| Formula | Symmetry | System | Method | Remark | net magnetization [μB per atom] | experiment |
|---|---|---|---|---|---|---|
| L10 CoPt | No. 123 | at 4.5 GPa | r2SCAN | - | 1.2 | CoPt (P4/mmm) at ambient pressure: net moment 1.2 μB/atom |
| TaMo$_3$S$_5$Se$_3$ | No. 156 | (0001) biaxial strain, ε = +1% | HSE06 | - | 0.0 | - |
| CoNiAl | No. 156 | (10-10) biaxial strain, ε = -2.25% | WC | - | 0.3 | - |
| Ti$_5$Cr$_2$N$_7$ | No. 12 | C2/m chemical order, 33% hetero-pairs | PBEsol | - | 0.3 | - |
| Sr2SnRuO6 | No. 123 | - | PBEsol | - | 0.0 | - |
| CoBiSbTe$_4$ | - | two-dimensional (2D) nanosheet | HSEsol | - | 0.1 | - |
| B2 CoTi | No. 221 | - | revTPSS | doubtful | 0.4 | - |
| Mn$_3$CoN | No. 160 | - | PBE | - | 1.0 | - |
| Na5MnO5 | C2/c | spins ferromagnetic | PBE | - | 0.2 | - |
| CoPtNi | No. 44 | - | LDA | - | 0.9 | - |
| fluorite PrO$_2$ | - | at 12 GPa | HSE03 | - | 0.3 | - |
| FePdNiPt | P4/mmm | +2.4% biaxial strain in the (001) plane, other dimensions held | r2SCAN | - | 1.2 | - |
| Mo$_2$Fe | No. 69 | +2% strain applied along the [001] axis | PBE | - | 0.7 | - |
| Ba$_2$FeNbO$_6$ | No. 123 | uniaxial ε_[100] = +3%, ε$_⊥$ = 0 | PBEsol | not the ground state | 0.4 | - |
| alpha-Cr$_2$O$_3$ | - | -1.5% strain applied along the [0001] axis | LDA | - | 0.0 | - |
| BiMnMoO$_6$ | No. 5 | - | r2SCAN | - | 0.4 | - |
| MoVS$_4$ | No. 187 | - | PBE | - | 0.1 | - |
| Sr$_2$RuNbO$_6$ | No. 123 | -2% strain applied along the [110] axis | PBE | - | 0.1 | - |
| Co$_2$Au | No. 194 | at 6 GPa | WC | - | 1.2 | - |
| RhCo | P-3m1 | - | PW91 | - | 0.0 | - |
| orthorhombic PVO$_4$ | No. 63 | antiferromagnetic order between adjacent (001) planes | LAK | - | 0.0 | - |
| Sc$_3$V$_3$Tl$_2$C$_2$ | No. 115 | (110) biaxial strain, ε = +1% | r2SCAN | - | 0.6 | - |
| NbVCSn | No. 156 | at 12 GPa | PBEsol | - | 0.1 | - |
| Ni$_3$SO$_6$ | No. 146 | antiferromagnetic order between adjacent (10-10) planes | optB88-vdW | - | 0.0 | - |
| MnNiF$_4$ | No. 65 | lattice fixed to that of FeNiF$_4$ | LDA+U | - | 1.2 | - |
| Cs$_3$CrGe$_2$O$_7$ | No. 15 | - | r2SCAN | - | 0.0 | - |
| EuCu4Ga2 | I4/mcm | - | PBE+U | - | 1.0 | - |
| CoAl | P63/mmc | on the lattice of CoCu | LAK | doubtful | 0.7 | - |
| CaMn$_2$Sb$_2$ | No. 164 | at 4 GPa | PBEsol | - | 0.0 | - |
| TiGa$_2$AlP$_4$ | No. 6 | - | r2SCAN | - | 0.1 | - |
| FeCo$_3$PdNi$_3$ | No. 115 | - | PW91 | - | 1.2 | - |
| PbSrRu$_2$O$_6$ | No. 225 | at 1.5 GPa | PBEsol | doubtful: the k-mesh, or the interpolation on it, may be too coarse | 0.3 | - |